Benchmark for ZrOs2 (P63/mmc)

Band gap. Calculations give 0.00 eV with HSE06 hybrid DFT, 0.00 eV with DFT (PBE), 0.00 eV with r²SCAN+rVV10, 0.00 eV with DFT-LDA, 0.00 eV with LDA (VWN), 0.00 eV with LAK, 0.00 eV with WC, 0.00 eV with vdW-DF2, 0.00 eV with DFT (PBEsol) and 0.00 eV with r2SCAN meta-GGA. Measurements give 0 eV (a metal, no gap).

Debye temperature. Calculations give 327 K with r2SCAN meta-GGA, 288.4 K with PET-OMAD-S (machine-learned potential) and 326.1 K with DFT (PBEsol). In the lab it is 346 K (polycrystal, calorimetric, low-temperature heat capacity).

Lattice constant c. Calculations give 8.582 Å with r2SCAN meta-GGA, 8.601 Å with DFT (PBE) and 8.521 Å with DFT (PBEsol). Measurements give 8.53 Å (C14) and 8.538 Å (C14).

Volume. Calculations give 16.45 Å³/atom with PET-OMAD-S (machine-learned potential), 16.48 Å³/atom with DFT (PBEsol), 17.08 Å³/atom with SevenNet-0 (machine-learned potential), 16.76 Å³/atom with PET-MAD-S 1.6 (machine-learned potential), 17.01 Å³/atom with MACE-MPA-0 (machine-learned potential), 16.73 Å³/atom with r2SCAN meta-GGA, 17.02 Å³/atom with PET-OMat-S (machine-learned potential) and 16.95 Å³/atom with DFT (PBE). Measurements give 16.57 Å³/atom (diffraction).

Lattice constant a. Calculations give 5.224 Å with DFT (PBE), 5.177 Å with DFT (PBEsol) and 5.199 Å with r2SCAN meta-GGA. In the lab it is 5.219 Å (C14), 5.2 Å (C14) and 5.19 Å (C14).